C6H13N3O9S2 (P-1): calculated and measured properties

Volume: calculated: r2SCAN+rVV10 9.4 Å³/atom | experiment: 9.93 Å³/atom (293 K, diffraction)